Simulation summary

Crystal, Space group, System, Method, Remark, Result, experiment
YZrS2, No. 166, at 6 GPa, GGA-PBE, -, lattice constant a 3.744 Å; lattice constant c 18.25 Å; density 5.493 g/cm³; mean distance to the nearest neighbour 2.625 Å; shortest distance from Y to its first shell of neighbours 2.681 Å; longest distance from Y to its first shell of neighbours 2.681 Å, -
K3Cl2I, No. 187, at 6 GPa, GGA-PBEsol, -, mean electron mass 0.43 electron masses, -
RuCo2, No. 38, -, LDA, doubtful, net moment 0.5 μB per atom, -
anatase (TiO2), -, -2% biaxial strain in the (110) plane, GFN1-xTB (tight binding), doubtful, hole mass (harmonic mean over directions) 1.415 m_e, "unstrained TiO2 (anatase, I41/amd): hole mass 0.8 m_e (298 K)"
defect chalcopyrite CdGa2Se4, No. 82, -, GGA-PBE, -, volume 27 Å³ per atom, volume 25.28 Å³/atom (diffraction)
Nb3Mo3C2N4, No. 164, -, GGA-PBEsol, -, energy of formation -0.5 eV per atom, -
GaAlB2N4, No. 8, -2% biaxial strain in the (100) plane, LDA, -, hole mass (harmonic mean over directions) 0.752 m_e, -
CaGe2, No. 186, -, LDA, -, volume 22 Å³ per atom, -
GeSb2S2Te2, No. 160, -, LDA, -, theoretical band gap 0.4 eV, -
CdZn3S3Se, No. 6, -, GLLB-SC, -, hole mass (harmonic mean over directions) 0.459 m_e, -
LaScY2O6, R3, -, SevenNet-0+D3(BJ) (machine-learned potential), -, energy of formation -3.6 eV per atom, -
TaNbCSi, No. 160, -, LDA, -, volume 14 Å³ per atom, -
fcc Cu, -, -, GGA-PBE, -, bulk modulus 141 GPa, bulk modulus 137.8 GPa
YNbO4, No. 115, -, GGA-PBEsol, -, hole mass (harmonic mean over directions) 1.338 m_e, -
HfPtS4, No. 10, -, LDA (VWN), -, mean electron mass 0.43 electron masses, -
GaAlN2, No. 156, -2.4% biaxial strain in the (0001) plane, HSE06@PBE, -, theoretical band gap 3.9 eV, -
TaNbO5, No. 11, +0.8% biaxial strain in the (001) plane, GGA-PBE, -, theoretical band gap 2.3 eV, -
L12 NiPt3, No. 221, -, r²SCAN, doubtful, mean Fermi velocity 3.227 10⁵ m/s, -
GaAl4Sb5, No. 8, -, HSE06@PBE, -, theoretical smallest direct gap 1.779 eV, "Al0.8Ga0.2Sb (alloy, F-43m): band gap 1.49 eV (300 K, cast ingot, p-type 8.6e17 to 2.8e18 cm-3, optical)"
ScP, No. 216, -, GGA-PBEsol, -, volume 25 Å³ per atom, ScP (Fm-3m): volume 18.74 Å³/atom (diffraction)
AgCu2Sn, No. 6, +2.4% uniaxial strain along [001], r²SCAN, -, theoretical band gap 0.0 eV, -
In2Ge2O7, No. 227, at 6 GPa, r2SCAN+D3(BJ), -, mean electron mass 0.24 electron masses, -
NiAs-type NiSe, -, -, GGA-PBEsol, -, density of states within about 0.2 eV of the Fermi level 0.605 states/eV per atom, -
Li3AgB4C4, No. 10, -, PET-MAD-S 1.6 (machine-learned potential), -, lowest optical phonon at the zone centre (negative if imaginary) -41.86 cm⁻¹, -
BiSbSe2Te, No. 160, -, optB88-vdW, -, volume 30 Å³ per atom, -
rock-salt PbTe, -, "+2% biaxial strain in the (001) plane, other dimensions held", GGA-PBEsol, doubtful, mean electronic relative permittivity 28.41; long-wavelength refractive index (mean over directions) 5.330, "unstrained PbTe (Fm-3m): electronic permittivity 33 (300 K), refractive index 5.48 (at 18520 nm)"
WNbSe2Te2, No. 156, -, rev-vdW-DF2, doubtful, density of states within about 0.4 eV of the Fermi level 0.459 states/eV per atom, -
MgS, No. 186, -1.5% biaxial strain in the (0001) plane, GGA-PBEsol, -, strain normal to the (0001) plane 1.307 %, -
SnSi3O8, P3m1, -, AM05, -, mean electron mass 1.02 electron masses, -
PbHgSeTe, No. 156, -, GGA-PBEsol, -, energy of formation -0.2 eV per atom, -
tetragonal YC2, -, -, PET-OMAD-S (machine-learned potential), -, lowest optical phonon at the zone centre (negative if imaginary) 313.5 cm⁻¹, -
MnFeNi6, P4/mmm, -2% biaxial strain in the (001) plane, GGA-PBEsol, -, volume 11 Å³ per atom, -